Simulation summary

At the PBEsol level, TaRuAgAl (I-4m2, no. 119) shows a density of 11.19 g/cm³, a mean distance to the nearest neighbour of 2.687 Å, a lattice constant a of 3.800 Å, a lattice constant c of 8.568 Å and a mean distance from the Ta site to its 12 nearest neighbours of 2.805 Å.
According to r2SCAN, LuTlSe₂ (R-3m, no. 166) has a density of 7.942 g/cm³, a mean distance to the nearest neighbour of 2.948 Å, a lattice constant a of 4.088 Å, a lattice constant c of 23.28 Å and a mean distance from the Lu site to its 6 nearest neighbours of 2.826 Å. Experimentally, it has a = 4.066, c = 23.177 Å (powder XRD).
At the r2SCAN level, α-Sn (Fd-3m, no. 227) (+1.5% (110) biaxial strain) shows a density of 5.452 g/cm³, a mean distance to the nearest neighbour of 2.856 Å, a shortest distance from Sn to its first shell of neighbours of 2.856 Å, a longest distance from Sn to its first shell of neighbours of 2.872 Å and a strain normal to the (110) plane of -0.921 %. As measured, unstrained Sn (gray tin, Fd-3m) has a density of 5.75 g/cm³.
According to PBEsol, HgAlGaS₄ (I-4, no. 82) has a density of 4.561 g/cm³, a mean distance to the nearest neighbour of 2.308 Å, a lattice constant a of 5.521 Å, a lattice constant c of 10.16 Å, a mean distance from Ga to its 4 nearest neighbours of 2.284 Å and a mean distance from Al to its 4 nearest neighbours of 2.266 Å.